Calculated properties

HfO12Pb4TiZr2 [Amm2, no. 38]; MACE-MPA-0 (machine-learned potential); max. Γ phonon freq. (computed cell): 781.2 1/cm; ΔH_mix relative to Pb2ZrTiO6 (Pmm2) and Pb2ZrHfO6 (Pmm2): 6.854 meV per atom
CdHg3Pb2S3Se3 [P31m, no. 157]; PET-OMat-S (machine-learned potential); VRH shear modulus G: 5.84 GPa; Young's modulus (Voigt–Reuss–Hill average): 16.69 GPa; max. Γ phonon freq. (computed cell): 257.7 1/cm
NbO, film with its surfaces parallel to the (110) planes, approximately 8 Å thick, with Ru on the outermost Nb sites; r²SCAN; calculated VBM–CBM gap: 0.00 eV
MgO2Pb [P4mm, no. 99], isolated sheet, 2 monolayers; PBE+D3(BJ); mean NN distance: 2.098 Å; thickness between the outermost atoms: 6.030 Å; average spacing between neighboring layers: 4.454 Å
CuPt-ordered GaInSb2(11-20) surface, film thickness 4.4 Å; LDA; surface energy: 0.48 J m⁻²
Al4PtZn(100) surface [I422, no. 97], film thickness 9.2 Å; PBE; electron work function: 4.13 eV
Nb3S5Se [Cm, no. 8]; PBE+D3(BJ); enthalpy of formation: -1.12 eV per atom
AlC2Fe6In [Fm-3m, no. 225]; AM05; enthalpy of formation: -0.12 eV per atom
CdI2-type PtSe2; LDA; near-Fermi-level density of states (DOS, window half-width ≈ 0.4 eV): 0.267 states/eV per atom
CoNi3Pd2(010) surface [Amm2, no. 38], film thickness 5.6 Å; WC; near-Fermi-level density of states (DOS, window half-width ≈ 0.2 eV): 1.500 states/eV per atom; DOS spin polarization near E_F: -79.29 %; max. atomic spin moment m_s: 2.060 μ_B
SnAl2O4 [Ama2]; PBEsol; directional harmonic mean hole mass ⟨1/m_h*⟩⁻¹: 1.656 m₀
HfTiN2 [P-3m1], (10-10) surface, 7.9 Å film; LDA; electron work function: 4.31 eV
zinc-blende CTa(110) surface, film thickness 3.4 Å; r²SCAN; electron work function: 4.43 eV [lab value: CTa (Fm-3m): work function 3.7 eV (approximate, in vacuum)]
GeS, neutral vacant Ge site in a sheet, 32-atom host supercell, S-rich regime; PBE; defect formation enthalpy ΔH_f: 1.23 eV
C2TaV [P-6, no. 174]; r²SCAN (remark: doubtful: it includes the strain energy of another functional's geometry); enthalpy of formation: -0.07 eV per atom
HfS3TeZr [Cm, no. 8], isolated sheet, 1-layer; SevenNet-l3i5 (machine-learned potential) (remark: doubtful: it includes the strain energy of another functional's geometry); enthalpy of formation: -1.39 eV per atom
Al3As3GaSb(010) surface [Cm, no. 8], film thickness 8.1 Å; PBE+D3(BJ) (remark: doubtful: it includes the strain energy of another functional's geometry); surface energy: 0.84 J m⁻²
Al4AsIn4P3Sb4 [R3m, no. 160]; SevenNet-l3i5+D3(BJ) (machine-learned potential); K_0: 56 GPa
MoW3O8 [P-6m2]; PBE+D3(BJ); V/N: 11.6 Å³/atom
CeGe2Ni2 [I4/mmm, no. 139]; PBEsol; near-Fermi-level density of states (DOS, window half-width ≈ 0.2 eV): 1.381 states/eV per atom
BrPPt [P3m1, no. 156], isolated sheet, 3 monolayers; optB88-vdW (remark: doubtful); electron affinity χ: 4.77 eV
As2MgSn(11-20) surface [R3m, no. 160], film thickness 4.3 Å; PBEsol; calculated minimum direct energy gap: 1.329 eV
CuAu-ordered Ga2PAs [P-4m2]; LDA; a-axis length: 3.891 Å; c: 5.504 Å
AlN(11-20) surface, film thickness 4.7 Å; HSE03; calculated minimum direct energy gap: 2.951 eV [lab value: bulk AlN (adamantine, P63mc): band gap 6.2 eV (300 K)]
wurtzite GaP(11-20) surface [P6_3mc, no. 186], film thickness 15.3 Å; optB88-vdW; calculated minimum direct energy gap: 1.699 eV [lab value: GaP (P63mc): band gap 2.19 eV (nanostructure, film, 10 K, photoluminescence excitation)]
Ga2SeTe [R3m, no. 160], isolated sheet, 1-layer; LDA (remark: doubtful); ionization potential: 5.20 eV
GeN4Si2 [P2_1/m, no. 11], C dopant on a N site (site 2 of 4), 6.25% C doping; PBE; net spin magnetic moment per cell: 1 μ_B; max. atomic spin moment m_s: 0.226 μ_B
Ba2Hf7O16 [R-3, no. 148], neutral vacant Hf site (6-fold site), 25-atom supercell, referenced to the pure elements; PBEsol; defect formation enthalpy ΔH_f: 18.70 eV
Ba2YNbO6 [Fm-3m]; SevenNet-0 (machine-learned potential); enthalpy of formation: -3.09 eV per atom
AuCuIn8(010) surface [C222, no. 21], film thickness 18.3 Å; PBE; mean NN distance: 2.792 Å; vertical distance between the film's topmost and bottommost nuclei: 15.23 Å; shortest interatomic distance d_min: 2.766 Å
Cu2S4W, As dopant on a S site in a sheet, 25% As doping; HSE03; calculated largest E_g near the Fermi energy: 1.002 eV; calculated ε(lowest unoccupied) − ε(highest occupied): 0.000 eV; net spin magnetic moment per cell: 1 μ_B; max. atomic spin moment m_s: 0.248 μ_B
chalcopyrite CuGaSe2 [I-42d], (110) surface, 4.0 Å film; LDA (remark: doubtful: it includes the strain energy of another functional's geometry); surface energy: 0.57 J m⁻²